| formula | symmetry | functional | energy of formation [eV/atom] | observed |
|---|---|---|---|---|
| Hf2Rh3Sn2 intermetallic | R3m, no. 160 | r2SCAN | -0.84 | - |
| Hf4In2CN | P-3m1, no. 164 | r2SCAN | -0.97 | - |
| Y12Pd6Sn intermetallic | Im-3, no. 204 | r2SCAN | -0.69 | - |
| Na2Ba6Mn2Ta2O17 | P-3m1 | r2SCAN+U | -2.83 | - |
| C20H6F8N6O6 | P-1 | r2SCAN+rVV10 | -0.50 | - |
| Li2PbSnBr6 | R3 | r2SCAN+rVV10 | -1.23 | - |
| Sc4CoAu | C2/c | r2SCAN | -0.41 | - |
| AgInTe2 | Pna21 | r2SCAN+rVV10 | -0.32 | AgInTe2 (I-42d): formation enthalpy -115 kJ/mol (at 298 K, by electromotive force measurements) |
| potassium samarium protactinium selenide (K2Sm2PaSe6) | C2/m, no. 12 | r2SCAN+rVV10 | -1.92 | - |
| barium strontium plutonium oxide (Ba4SrPu3O12) | C2/m, no. 12 | r2SCAN+U | -3.23 | - |
| Ba2PdPt intermetallic | P21/m, no. 11 | r2SCAN | -0.72 | - |
| potassium lead chromium chloride (K2PbCrCl6) | P-1, no. 2 | r2SCAN+U+rVV10 | -1.69 | - |
| Tl2ZnGeTe4 | I-42m | r2SCAN+rVV10 | -0.33 | - |
| YRuRhSn intermetallic | F-43m, no. 216 | r2SCAN | -0.64 | - |
| Au4Sn3Sb | I4/mmm | r2SCAN | -0.07 | - |
| SrMg4Sn3 intermetallic | P4/mmm, no. 123 | r2SCAN | -0.41 | - |